| crystal | space group | case | observed | method | volume [Å³ per atom] |
|---|---|---|---|---|---|
| YReFe2Si2 | #65 | - | - | PET-OMat-S (machine-learned potential) | 14.9 |
| ScFePd | #74 | - | - | PBE | 16.1 |
| TiTaNb2Ru4 | #38 | at 6 GPa | - | MACE-MPA-0 (machine-learned potential) | 15.4 |
| Ti2HfMoC4 | #12 | -1.2% uniaxial strain along [010] | - | PBEsol | 10.4 |
| wurtzite aluminium antimonide | - | - | AlSb (F-43m): volume = 28.86 Å³/atom (diffraction) | r2SCAN | 29.5 |
| PtS2 (platinum disulphide) | #164 | -1.6% biaxial strain in the (0001) plane | unstrained PtS2 (P-3m1): volume = 18.26 Å³/atom (diffraction) | GFN1-xTB (tight binding) | 16.0 |
| SiO2 (silicon(IV) oxide) | #33 | +1.5% uniaxial strain along [001] | unstrained SiO2 (P3221): volume = 13.03 Å³/atom (diffraction) | non-SCC DFTB (tight binding) | 14.1 |
| L12 MgAg3 | #221 | - | volume = 17.34 Å³/atom (diffraction) | EAM (force field) | 18.2 |
| Mo4N3 | #139 | - | - | PBEsol | 10.8 |
| TiSnSe4 | #156 | - | - | r²SCAN+rVV10 | 24.6 |
| TaCo2 | #227 | - | volume = 12.59 Å³/atom (diffraction) | PET-OMat-S (machine-learned potential) | 12.6 |
| α-molybdenum(IV) telluride | - | at 1 GPa | MoTe2 (P63/mmc) at ambient pressure: volume = 24.96 Å³/atom (diffraction) | rev-vdW-DF2 | 25.0 |
| RuNi | #164 | - | - | MACE-MPA-0 (machine-learned potential) | 12.6 |
| SnCdS2 | #123 | +3% uniaxial strain along [100] | - | PBEsol | 21.7 |
| WTeO6 | #123 | - | - | SevenNet-0 (machine-learned potential) | 14.2 |
| InCu | Pm-3m | - | - | PW91 | 17.8 |